- anti-ReO3 Cu₃N, Ag replacing Cu, site fraction 1/24: r²SCAN0 calculated largest spacing between adjacent energy levels near the Fermi level 1.741 eV, calculated gap between the highest occupied and lowest unoccupied levels 1.741 eV; vs experiment: undoped Cu3N (anti-ReO3, Pm-3m): optical gap 1.92 eV (UV-vis absorption)
- Nb₄Pt₅Sn₅ [P1]: DSH calculated largest spacing between adjacent energy levels near the Fermi level 1.111 eV, calculated gap between the highest occupied and lowest unoccupied levels 1.111 eV
- orthorhombic SiSe₂ [Ibam], W replacing Si, site fraction 1/16: HISS (remark: doubtful) calculated largest spacing between adjacent energy levels near the Fermi level 1.861 eV; vs experiment: undoped SiSe2 (phase not stated): band gap 2.4 eV
- Cs₂TlTiCl₆ [R3̄], neutral Cl-site vacancy, 30 atoms per supercell: r2SCAN meta-GGA (remark: doubtful) calculated largest spacing between adjacent energy levels near the Fermi level 2.234 eV, calculated gap between the highest occupied and lowest unoccupied levels 0.000 eV
- Mg₆Ti₁₁BiO₃₀ [P1]: HSE06 hybrid DFT calculated largest spacing between adjacent energy levels near the Fermi level 1.625 eV, calculated gap between the highest occupied and lowest unoccupied levels 1.131 eV, maximum spin magnetic moment on a single atom 0.163 μ_B
- BaCrP2O7 [P-1]: SOGGA11 calculated largest spacing between adjacent energy levels near the Fermi level 1.168 eV, calculated gap between the highest occupied and lowest unoccupied levels 1.168 eV
- KGeH₃ [P2₁/m], In replacing Ge, site fraction 1/6: r²SCAN+rVV10 (remark: doubtful) calculated largest spacing between adjacent energy levels near the Fermi level 1.102 eV
- GaAl6BN8 [F-43m], neutral B-on-N antisite (next to 1 B), 32-atom cell: DD-r²SCANH (remark: doubtful: the moment doesn't fit the electron count, so bands are partly filled on this k-mesh) calculated largest spacing between adjacent energy levels near the Fermi level 0.496 eV, calculated gap between the highest occupied and lowest unoccupied levels 0.000 eV, total magnetic moment per cell 1 μ_B, maximum spin magnetic moment on a single atom 0.321 μ_B
- InAl₃B₂P₆ [P1]: HSE06 hybrid DFT calculated largest spacing between adjacent energy levels near the Fermi level 1.261 eV, calculated gap between the highest occupied and lowest unoccupied levels 1.261 eV
- orthorhombic GeS: HSE06 hybrid DFT calculated largest spacing between adjacent energy levels near the Fermi level 1.944 eV, calculated gap between the highest occupied and lowest unoccupied levels 1.944 eV; vs experiment: band gap 1.77 eV (B16)
- Sb2Se2Te [R3m], Cu substituting for Sb (next to 3 Se and 3 Te), 1 in 14: HSE06 hybrid DFT calculated largest spacing between adjacent energy levels near the Fermi level 0.538 eV, calculated gap between the highest occupied and lowest unoccupied levels 0.000 eV
- IrSF [R3m]: DFT (PBEsol) calculated largest spacing between adjacent energy levels near the Fermi level 1.141 eV, calculated gap between the highest occupied and lowest unoccupied levels 1.141 eV
- HgP2 [P43212], Sb substituting for P (next to 2 P), 1 in 32: HSE06 hybrid DFT calculated largest spacing between adjacent energy levels near the Fermi level 1.601 eV, calculated gap between the highest occupied and lowest unoccupied levels 1.601 eV
- Rb₂NaMnO₄ [P2₁/m]: DD-RSH-CAM calculated largest spacing between adjacent energy levels near the Fermi level 6.023 eV, calculated gap between the highest occupied and lowest unoccupied levels 6.023 eV, maximum spin magnetic moment on a single atom 2.316 μ_B
- GaS [Pnnm]: WC calculated largest spacing between adjacent energy levels near the Fermi level 1.728 eV, calculated gap between the highest occupied and lowest unoccupied levels 1.728 eV; vs experiment: GaS (P63/mmc): band gap 2.5 eV
- LaTaN2O [Pmc21], Si substituting for N (6-fold site), 1 in 16: r2SCAN meta-GGA calculated largest spacing between adjacent energy levels near the Fermi level 0.702 eV, calculated gap between the highest occupied and lowest unoccupied levels 0.702 eV; vs experiment: undoped LaTaN2O (alloy, C2/m): band gap 1.9 eV (optical measurement)